First-principles data

compound & symmetry & system & theory & remark & result & experiment \\
\hline
cubic ZrAg3NaSe4 & P-43m & - & GGA-PBEsol & - & average electron effective mass 0.25 mₑ & - \\
K3RbCl4F4 & Amm2 & - & r²SCAN & - & average electron effective mass 1.70 mₑ & - \\
trigonal Ru2SrO6 & P-31m & -0.8% equibiaxial strain in (10-10) & GGA-PBEsol & without LO-TO splitting & maximum zone-center phonon frequency (no LO-TO splitting) 656 cm^-1 & unstrained Ru2SrO6 (layered hexagonal, Ru honeycomb, P-31m): highest zone-centre phonon = 632.5 cm⁻¹ (powder, 300 K, polarized Raman) \\
cubic Sn3GaAu4Mg4 & P-43m & in the unit cell of Mg4Au4Al3Ga & r²SCAN & - & wavenumber of the lowest-lying optical phonon at the Brillouin zone centre (negative if imaginary) 69.75 cm^-1 & - \\
cubic RhSi2 & Fm-3m & - & HSE03 & - & near-Fermi-level density of states (DOS, window half-width ≈ 0.4 eV) 0.256 states/eV per atom & - \\
hexagonal Ba3NAs & P63/mmc & - & GGA-PBEsol & doubtful & ε(0) 58 & - \\
orthorhombic Zr3C & Immm & in the unit cell of Ti3C & r²SCAN & - & mean NN distance 2.127 angstrom; ⟨d⟩ from the Zr site to its 2 NNs 2.141 angstrom & - \\
rhombohedral Ge4SSe3 & R-3m & - & GGA-PBEsol & - & V/N 21 A^3/atom & - \\
orthorhombic Ga2CaS2Se2 & Cccm & - & r²SCAN+rVV10 & - & heat of formation -1.3 eV per atom & - \\
monoclinic WBa3O6 & C2/m & - & GGA-PBEsol & - & elastic-constant Debye temperature TD 244.3 K & - \\
cubic Zn3PbTe4 & P-43m & - & HISS+SOC & - & V/N 33 A^3/atom & - \\
hexagonal KHBr2 & P63/mmc & - & r²SCAN & - & heat of formation -1.2 eV per atom & - \\
rhombohedral ZrMgN2 & R-3m & - & GGA-PBEsol & - & polarization-averaged long-wavelength refractive index 2.971; optical birefringence (extraordinary minus ordinary) -0.463 & - \\
monoclinic NbBi2KO6 & C2/m & - & GGA-PBEsol & without LO-TO splitting & maximum zone-center phonon frequency (no LO-TO splitting) 805 cm^-1 & - \\
K2ClBr & R-3m & - & HSE & - & mass density 2.332 g/cm³; mean NN distance 3.230 angstrom; lattice parameter a 4.599 angstrom; c 22.57 angstrom; ⟨d⟩ from the K site to its 6 NNs 3.255 angstrom & - \\
trigonal Ba2SH2 & P-3m1 & 1.5 GPa & HSE & - & computed Eg^dir 3.346 eV & - \\
Ca3MgSe4 & P-43m & - & PET-OMAD-S (machine-learned potential) & - & orientation-averaged phonon thermal conductivity at 300 K 1.928 W/mK; Tr(κL)/3 at 300 K with zero isotopic mass variance 1.946 W/mK & - \\
CuZnIn & F-43m & on the lattice of PtZnIn & r²SCAN & - & near-Fermi-level density of states (DOS, window half-width ≈ 0.2 eV) 0.341 states/eV per atom; mean magnitude of the group velocity on the Fermi surface 12.60 10⁵ m/s; polarization-averaged intraband plasma energy 8.671 eV; direction-averaged ρλ 8.531 10⁻¹⁶ Ω m² & - \\
orthorhombic SrN6 & Fddd & 7.5 GPa & HSE06+BSE & - & binding energy of the lowest Q = 0 exciton 1.780 eV; n at 589 nm including e–h interaction 1.873 & - \\
Pb2CaAsBr2Cl & P4/mmm & - & r²SCAN & without LO-TO splitting & maximum zone-center phonon frequency (no LO-TO splitting) 154 cm^-1 & - \\
tetragonal PtIrMo & I4mm & - & GGA-PBEsol & - & C13 232.8 GPa; C33 491.6 GPa; C44 166.4 GPa; polarization-averaged intraband plasma energy 6.693 eV; ωp (basal plane) 7.741 eV; ħω_p,c 3.814 eV & - \\
trigonal Cd2SrF6 & P-31m & - & SOGGA & - & heat of formation -2.7 eV per atom & - \\
orthorhombic Lu2S2Te & Immm & - & HSE & - & computed Eg^dir 2.868 eV & - \\
rhombohedral FeLaO3 & - & -3% strain along the [0001] axis, no transverse cell relaxation & HSE & doubtful & computed VBM–CBM gap 1.7 eV & - \\
B2 MnNi & Pm-3m & under uniaxial strain of -1.6% in the [110] direction & GGA-PBEsol & - & near-Fermi-level density of states (DOS, window half-width ≈ 0.2 eV) 0.761 states/eV per atom; mean magnitude of the group velocity on the Fermi surface 3.314 10⁵ m/s; near-EF spin polarization -61.40 %; maximum local spin moment 3.420 Bohr magnetons; strain energy per atom 0.473 meV per atom; σ (uniaxial, tension positive) -1.639 GPa & - \\
RbKZnSn & P21/m & +1.2% biaxial strain in the (001) plane & CHGNet 0.3.0+D3(BJ) (machine-learned potential) & doubtful: it relaxed to a cell whose proportions differ from the given one's by over 8%; without LO-TO splitting & maximum zone-center phonon frequency (no LO-TO splitting) 172 cm^-1 & - \\
SrCaRh4Sn4 & Cmmm & - & r²SCAN+rVV10 & - & heat of formation -0.7 eV per atom & - \\
SnGe & F-43m & at 2 GPa & LDA+SOC & - & computed VBM–CBM gap 0.0 eV & - \\
monoclinic PdHfSi & C2/m & - & SOGGA & - & heat of formation -1.0 eV per atom & - \\
monoclinic ScSbO4 & P21/c & - & PET-OMAD-S (machine-learned potential) & without LO-TO splitting & maximum zone-center phonon frequency (no LO-TO splitting) 737 cm^-1 & - \\
monoclinic AuGeAs2 & C2/m & (010) in-plane biaxial strain of +1.5%, no out-of-plane cell relaxation & r²SCAN & - & near-Fermi-level density of states (DOS, window half-width ≈ 0.2 eV) 0.337 states/eV per atom; mean magnitude of the group velocity on the Fermi surface 8.980 10⁵ m/s; strain energy per atom 4.957 meV per atom; average in-plane stress (tensile positive) 2.534 GPa & - \\
Heusler AlNi2Mn & - & - & r²SCAN & - & heat of formation -0.5 eV per atom & AlNi2Mn (alloy, Pm-3m): formation enthalpy = -128 kJ/mol (high-temperature direct reaction calorimetry) \\